According to r²SCAN, Na4TeO5 in P-1 has a crystal density of 4.10 g/cm3, a ΔE vs. competing phases of -80 meV/atom and a cohesive energy of 3.78 eV atom⁻¹. According to r²SCAN, LiCo2Al4 in P4/mmm has an E_form of -0.27 eV atom⁻¹. According to r2SCAN+rVV10, NaCa4 in P63/mmc has a saturation magnetization of 0.00 T. According to r²SCAN, RbKSe₃ in Cmc2₁ has an average volume per atom of 33.0 Å³ per atom. At the r2SCAN+rVV10 level, BaAg₂Te₂ in Pnma shows an average volume per atom of 29.7 Å³ per atom. According to r2SCAN+rVV10, ordered K₀.₅Li₀.₅BeF₃ in I4₁/a has a calculated E_gap of 7.84 eV. According to r2SCAN, from the optical spectrum, Ca₂Au₂Pb in P4/mbm has a ħω_p (Drude) of 5.22 eV. At the phonons alone in r2SCAN, at 300 K level, CoPtBe₂ in Fm3̄m shows an electron mean free path λ at 300 K (r2SCAN) of 31.9 nm. At the r2SCAN, for the best-conducting or the mean polarisation level, Nb3N4 in Pm-3m shows a first plasmon energy E_p (best-conducting or mean polarisation) of 1.69 eV. At the GGA-PBEsol level, SrHg₂Sb in Cmcm shows an electrical resistivity anisotropy ratio (max/min) of 3.57, a smallest principal value of the phonon-limited resistivity tensor at 300 K of 25.54 μΩ-cm and a line resistivity at 8 nm linewidth and 300 K (square cross-section) of 37.6 μΩ-cm. According to r²SCAN, Dy2HgSn in Fm-3m has an E_form of -0.64 eV atom⁻¹. According to r2SCAN+rVV10, Ga₂S₃ in R3m has an average volume per atom of 20.0 Å³ per atom. Experimentally, Ga2S3 (Cc) has a volume of 21.34 Å³/atom (294 K, diffraction). At the r2SCAN+rVV10 level, SnGeSe2 in Pmc21 shows a crystal density of 5.73 g/cm3, a ΔE vs. competing phases of 21 meV/atom and a cohesive energy of 3.57 eV atom⁻¹. According to r2SCAN+rVV10, Na₅Li₂P₅O₁₆ in Cc has a crystal density of 2.53 g/cm3 and a cohesive energy of 5.02 eV atom⁻¹. At the anisotropic Eliashberg theory in PBEsol level, NaYPt₂As₂ in P6₃/mmc shows a superconducting critical temperature T_c (anisotropic Migdal–Eliashberg) of 6.4 K. According to r2SCAN with independent particles and HSE06's gap, at long wavelengths, ordered Rb₀.₅Na₀.₅Br₃ in P2/m has an IPA birefringence Δn(0) in the static limit of 0.638 and a zero-frequency IPA refractive index n(0) of 2.01. At the r²SCAN level, MgRu2P2 in I4/mmm shows an E_form of -0.72 eV atom⁻¹. According to r²SCAN, LiMg2Pt2Sb2 in P-4m2 has a room-temperature resistivity of 14.1 μΩ-cm. At the r²SCAN level, Pt₅GaP in P4/mmm shows an E_form of -0.50 eV atom⁻¹. At the r²SCAN level, Y₃Sc₂Ge₃ in P6₃/mcm shows a calculated E_gap of 0.00 eV. According to r²SCAN, Sr2MnZnSb2F2 in P-4m2 (remark: or more) has a largest principal effective mass of holes of 50 m₀. According to r2SCAN+rVV10, NbVS₄Br₄ in C2 has a frequency of the softest optical mode at the Brillouin-zone center of 71 cm-1 and a frequency of the highest optical mode at the Γ point (LO–TO splitting included) of 606 cm-1. According to r2SCAN+D4, ZrSiTe in P4/nmm has a crystal density of 6.05 g/cm3 and a density of states at the Fermi level of 0.22 per eV per atom. Experiment gives it a density of 6.309 g/cm³ (tetragonal, X-ray density from lattice parameters). According to r²SCAN, LuAuGe in P6₃mc has a square root of the Fermi-surface average of v_F² of 3.42 10⁵ m/s. According to anisotropic Eliashberg theory in PBEsol, YGe2 in Cmcm has a superconducting critical temperature T_c (anisotropic Migdal–Eliashberg) of 2.8 K. Experimentally, YGe2 (Cc (tetragonal), I41/amd) has a superconducting temperature of 3.8 K. At the r²SCAN level, LiPb₂Br₅ in C2/c shows a clamped-ion permittivity ε_∞ computed with the r2SCAN functional of 5.21. According to r²SCAN, Mg₃Ir in P6₃/mmc has a crystal density of 5.98 g/cm3, a ΔE vs. competing phases of 16 meV/atom, a cohesive energy of 3.40 eV atom⁻¹ and a density of states at the Fermi level of 0.35 per eV per atom. At the PBEsol with the coupling to phonons level, CaInSn₂ in P4/mmm shows an electronic heat capacity coefficient γ_el of 8.30 mJ/(mol K²). According to r²SCAN, double perovskite Ca₂AlNbO₆ has a crystal density of 4.44 g/cm3, a ΔE vs. competing phases of -26 meV/atom and a cohesive energy of 6.41 eV atom⁻¹. At the HSE level, SmOBr in P4/nmm (remark: 4f levels left out) shows a calculated E_gap of 5.59 eV. At the r2SCAN+rVV10 level, HfBeB in P6̄m2 shows a ΔE vs. competing phases of -2 meV/atom and a density of states at the Fermi level of 0.30 per eV per atom. According to r²SCAN, fcc Cu has a plasma energy ħω_p (r2SCAN) of 9.26 eV, an electrical resistivity of a square nanowire 8 nm wide at 300 K (r2SCAN) of 10.7 μΩ-cm, a Ziman resistivity ρ_e-ph at T = 77 K (r²SCAN) of 0.24 μΩ-cm, a temperature coefficient of the phonon-limited resistivity at 300 K in r2SCAN of 0.366 % per K, an electron transport lifetime τ_tr at 300 K (Drude model, r2SCAN) of 33.7 fs and a ρ_max/ρ_min over crystal directions in r2SCAN of 1. Measurements on it find a plasma energy of 9.3 eV (bulk, Drude parameter).